formula, space group, system, lab value, method, result
rock-salt ScS, Fm-3m, at 7.5 GPa, -, PET-OMAD-S (machine-learned potential), shear modulus (VRH average) 68.14 GPa; modulus of elasticity (Hill average) 175.4 GPa; C11 351.2 GPa; C12 30.27 GPa; C44 35.10 GPa; VRH Poisson's ratio 0.287
rock salt potassium iodide, -, -, "shear modulus = 5.97 GPa (rock salt, single crystal, 295 K, Hill average of single-crystal constants, ultrasonic pulse), Young's modulus = 14 GPa, C11 = 27.71 GPa (NaCl type, single crystal, 298 K), C12 = 4.3 GPa (cubic, single crystal, 298 K), C44 = 3.64 GPa (cubic, single crystal, 300 K)", PBE, shear modulus (VRH average) 5.67 GPa; modulus of elasticity (Hill average) 14.44 GPa; C11 24.16 GPa; C12 3.89 GPa; C44 3.76 GPa; ω_max(Γ) of the simulation cell 97.10 cm-1
CuAl3, P4/mmm, -, -, PET-OMAD-S (machine-learned potential), shear modulus (VRH average) 38.72 GPa; modulus of elasticity (Hill average) 101.7 GPa; C11 144.9 GPa; C12 67.98 GPa; C13 61.13 GPa; C33 146.4 GPa
K2HBr, P4/mmm, -, -, PBEsol, shear modulus (VRH average) 8.81 GPa; modulus of elasticity (Hill average) 22.13 GPa; ω_max(Γ) of the simulation cell 404.7 cm-1; VRH Poisson's ratio 0.255; polycrystalline longitudinal sound velocity 3.556 km/s; polycrystalline transverse sound velocity 2.039 km/s
AlB2-type niobium diboride, -, -, Young's modulus = 539 GPa (powder), PET-OMAD-S (machine-learned potential), shear modulus (VRH average) 184.1 GPa; modulus of elasticity (Hill average) 444.4 GPa; C11 523.2 GPa; C12 99.28 GPa; C13 175.4 GPa; C33 344.5 GPa
TiTaCo6, P-6m2, -, -, SevenNet-l3i5 (machine-learned potential), shear modulus (VRH average) 56.41 GPa; modulus of elasticity (Hill average) 155.8 GPa; C11 292.5 GPa; C12 193.7 GPa; C13 164.4 GPa; C33 329.8 GPa
BaAlGa, P-6m2, -, -, PET-OMAD-S (machine-learned potential), shear modulus (VRH average) 22.19 GPa; modulus of elasticity (Hill average) 54.90 GPa; C11 73.04 GPa; C12 24.32 GPa; C13 19.18 GPa; C33 49.11 GPa
sphalerite-type cadmium selenide, -, external pressure of 3 GPa, "CdSe (F-43m): Young's modulus = 53 GPa (film, on GaSb (211)B substrate, nanoindentation); CdSe (P63mc) at ambient pressure: shear modulus = 15.3 GPa", PBEsol, shear modulus (VRH average) 13.28 GPa; modulus of elasticity (Hill average) 37.34 GPa; C11 75.19 GPa; C12 61.05 GPa; C44 20.24 GPa